According to DFT (PBEsol), the (11-20) surface of In2Ga2PSb3 (P3m1) (10.8 Å film) has a theoretical smallest direct gap of 0.809 eV.
According to hybrid DFT (HSE06), the (010) surface of Ba2HgAsSb (P21/m) (14.1 Å film) has a theoretical smallest direct gap of 1.379 eV.
At the hybrid DFT (HSE06) level, the (100) face of SrCu2SiS4 (I-42m) (d_slab = 9.2 Å) shows a theoretical smallest direct gap of 2.520 eV. Experimentally, bulk SrCu2SiS4 (P31) has a smallest direct gap of 3.4 eV (powder, diffuse reflectance).
At the DFT-LDA level, the (110) face of Ag2SiAs2 (I-42d) (d_slab = 9.6 Å) shows a theoretical smallest direct gap of 0.995 eV.
At the DFT-LDA level, the (100) surface of In3Al2Sb5 (I-4m2) (6.8 Å film) (remark: doubtful: the gap is so narrow that the bands may be crossed or inverted) shows a theoretical smallest direct gap of 0.500 eV.
According to HISS+SOC, ScSbSeTe2 (C2/m) has a theoretical smallest direct gap of 1.567 eV and a harmonic average of the effective mass of holes over crystal directions of 0.404 m_e.
At the HISS+SOC level, cadmium(II) telluride (Pbca) shows a theoretical smallest direct gap of 1.670 eV. When CdTe (sphalerite, F-43m) is measured, the band gap is 1.5 eV (at Γ).
At the hybrid DFT (HSE06) level, the (010) face of BeCdSe2 (Pna2_1) (d_slab = 11.9 Å) shows a theoretical smallest direct gap of 3.160 eV.
According to vdW-DF-cx, the (100) surface of BaMgY2O5 (Immm) (3.8 Å film) has a theoretical smallest direct gap of 3.004 eV.
According to GW (G0W0 from r2SCAN), an isolated sheet of AuInTe2 (Pccm) (1L) has a theoretical smallest direct gap of 3.808 eV.
According to hybrid DFT (HSE06), the (100) face of stannite-type Cu2HgSiTe4 (d_slab = 9.1 Å) has a theoretical smallest direct gap of 0.519 eV.
At the HISS+SOC level, the (100) face of Pb2HgS3 (C2/m) (d_slab = 18.0 Å) shows a theoretical smallest direct gap of 1.488 eV.
According to HISS, the (010) face of Ag4SiSe4 (Cm) (d_slab = 8.8 Å) has a theoretical smallest direct gap of 1.361 eV.
According to hybrid DFT (HSE06), NaAlH4 (I41/a) has a theoretical smallest direct gap of 5.962 eV.
At the DFT (r2SCAN) level, BiGaSe3 (P21/m) shows a theoretical smallest direct gap of 0.923 eV.
According to DFT-LDA, IrBiSe (P2_13) has a theoretical smallest direct gap of 1.018 eV.
At the HSEsol level, a (11-20)-oriented film of SrHgO2 (thickness of about 12 Å, with substitution of the outermost Hg by Cd) shows a theoretical smallest direct gap of 3.752 eV.
According to HSE12s, the (10-10) face of sodium azide (R-3m) (d_slab = 7.4 Å) has a theoretical smallest direct gap of 2.449 eV.
At the evGW0@r2SCAN level, the (010) surface of InAlPSb (Cc) (4.2 Å film) shows a theoretical smallest direct gap of 3.452 eV.
At the optPBE-vdW level, the (100) surface of Ga4P3Sb (I-42m) (11.2 Å film) shows a theoretical smallest direct gap of 0.425 eV.
At the hybrid DFT (HSE06) level, the (11-20) face of Y2CF2 (P-3m1) (d_slab = 9.1 Å) shows a theoretical smallest direct gap of 1.633 eV.
At the HISS level, Fr4RbBr5 (Immm) shows a theoretical smallest direct gap of 5.458 eV.
At the HSEsol level, a (100) film of SrAl2Te4 (about 12 Å thick (on the ordered crystal's own axes)) shows a theoretical smallest direct gap of 2.426 eV.
At the DFT (r2SCAN) level, the (010) face of ordered In0.6Al0.4P (Cm) (d_slab = 6.1 Å) shows a theoretical smallest direct gap of 1.119 eV. Experimentally, In0.6Al0.4P (alloy, P63mc) has a band gap of 2.23 eV (nanostructure, 300 K, photoluminescence).